Within HSE06 hybrid DFT, wolframite InTaO4 (space group P2/c) (+2% biaxial strain in the (010) plane, other dimensions held) is found to have a calculated Eg of 4.99 eV.

VCsAs2O7 (space group C2) was studied in CAM-B3LYP, where its calculated Eg equals 6.89 eV.

B27-titanium monoboride (+3% [100] uniaxial strain) was studied in SevenNet-l3i5 (machine-learned potential), where its volume per atom equals 10.8 Å3/atom. Measurements on unstrained TiB (Pnma) find a volume of 10.67 Å³/atom (diffraction).

Within r2SCAN meta-GGA, Zn2Au2LaLi (space group C2/m) is found to have a K0 of 79 GPa.

Within SCAN, Mo2IrCo5 (space group Amm2) (+2.25% shear strain between [010] and [100]) is found to have an electronic DOS in a window of about ±0.2 eV centered on the Fermi energy of 0.546 states/eV per atom, a DOS spin polarization near EF of 18.67 % and a largest local magnetic moment (spin contribution) of 1.169 μB.

Within r2SCAN meta-GGA, RuNiCu6Rh4 (space group P-1) is found to have a calculated Eg of 0.00 eV.

Within MN12-SX, CTe2 (carbon ditelluride) (space group P4_2/mnm) (at 4 GPa) is found to have a calculated Eg of 0.21 eV.

RuO4 (space group C2/c) (+2% biaxial strain in the (001) plane) was studied in r2SCANh, where its calculated Eg equals 3.31 eV.

Within DFT (PBEsol), delafossite CuYO2 (space group R-3m) is found to have a calculated direct band gap of 2.672 eV.

Al3AgTi (space group P3m1) was studied in DFT-LDA, where its electronic DOS in a window of about ±0.2 eV centered on the Fermi energy equals 0.650 states/eV per atom.

Within HSE06 hybrid DFT, Rh6PdPt (space group Cmmm) is found to have a volume per atom of 13.8 Å3/atom.

double perovskite RuLa2LiO6 (-1% [100] uniaxial strain) was studied in r2SCAN meta-GGA, where its maximum first-shell bond length around ruthenium equals 1.959 Å and its average lateral strain equals 0.379 %.

Within r2SCAN meta-GGA, Cs4Ag2AsSb (space group Amm2) is found to have a hole effective mass (harmonic mean over directions) of 1.350 m_e.

Within rev-vdW-DF2, ReWS2Te2 (space group P-3m1) is found to have an electronic DOS in a window of about ±0.4 eV centered on the Fermi energy of 0.393 states/eV per atom.

Ga2Ba3O6 (space group I4/mmm) was studied in MGGAC, where its electron effective mass m* equals 0.42 m_e.

Within HSE06 hybrid DFT, Fe13Ge3 (space group Pm-3m) (+1.5% biaxial strain in (001), no Poisson relaxation) is found to have a net spin moment of 2.24 Bohr magnetons per atom.

ordered GaTe0.5Se0.5 (space group P-3m1) (P-3m1 configuration, 0% heteroatomic pairs) was studied in MACE-MPA-0+D3(BJ) (machine-learned potential), where its relative energy E_rel (reference: P63mc ordering) equals 6.095 meV atom⁻¹.

Within DFT (PBEsol), CsPH (space group P1) (remark: without LO-TO splitting) is found to have a top zone-centre optical mode of 2074 1/cm.

CoRu5Sn6 (space group C2/m) (-1.2% biaxial strain in the (001) plane) was studied in PBEsol+SOC (remark: doubtful), where its net spin moment equals 0.16 Bohr magnetons per atom.

CoMo2Ge (space group F-43m) was studied in RPA@PBEsol (remark: doubtful: it includes the strain energy of another functional's geometry), where its formation energy from the elements equals 0.13 eV per atom.

Within DFT (PBEsol), M'-lutetium tantalate is found to have a hole effective mass (harmonic mean over directions) of 1.914 m_e and a median photon energy of the optical transitions of 8.469 eV.

C3Si7 (space group Cm) (+2.4% biaxial strain in (001), no Poisson relaxation) was studied in r2SCAN meta-GGA, where its avg. NN distance rNN equals 2.018 Å, its shortest bond length from C to its first coordination sphere equals 1.903 Å and its maximum first-shell bond length around carbon equals 2.054 Å.

YCuAlGa (space group Cmc21) was studied in SCAN (remark: doubtful: it includes the strain energy of another functional's geometry), where its formation energy from the elements equals -0.57 eV per atom.

Hf6SnBi2 (space group P-62m) (-1.5% uniaxial strain along [0001]) was studied in r2SCAN meta-GGA, where its average lateral strain equals 0.442 %.

Within PET-OMAD-S (machine-learned potential), RbCsBrI (space group P4/mmm) is found to have a volume per atom of 48.6 Å3/atom.

Ga7Ti3 (space group C2/m) was studied in MACE-MPA-0 (machine-learned potential), where its VRH shear modulus G equals 61.23 GPa, its Hill Young's modulus EH equals 154.5 GPa, its Poisson's ratio from the Hill-averaged bulk and shear moduli equals 0.262, its longitudinal wave velocity of the polycrystalline aggregate equals 5.322 km s⁻¹, its transverse wave speed cT in a polycrystalline solid equals 3.025 km s⁻¹ and its Debye characteristic temperature from elastic data equals 400.0 K.

Within HSE06 hybrid DFT, CuMoO4-III (space group P-1) (remark: not the ground state) is found to have a volume per atom of 11.5 Å3/atom. As measured, CuMoO4 (P-1) has a volume of 11.13 Å³/atom (diffraction).

Nb2Zr2B3 (space group C2/m) was studied in DFT (PBEsol) (remark: without LO-TO splitting), where its top zone-centre optical mode equals 613 1/cm.

Within DFT (PBEsol), TlBa2PCl2 (space group P-6m2) (-1.5% [1-100] uniaxial strain) is found to have a calculated direct band gap of 0.579 eV.

Hf2S (dihafnium sulfide) (space group P6_3/mmc) (under uniaxial strain of -2.4% in the [1-100] direction, other dimensions fixed) was studied in HSE12s+SOC (remark: doubtful), where its electronic DOS in a window of about ±0.2 eV centered on the Fermi energy equals 0.381 states/eV per atom.

L12 Pt3V (at 1.5 GPa) was studied in r2SCAN meta-GGA, where its volume per atom equals 14.8 Å3/atom. In experiments on Pt3V (Pm-3m) at ambient pressure, the volume is 14.59 Å³/atom (diffraction).

BaSr2CaMg4Co4Ga8 (space group I4/mmm) was studied in r2SCAN meta-GGA, where its calculated Eg equals 0.00 eV.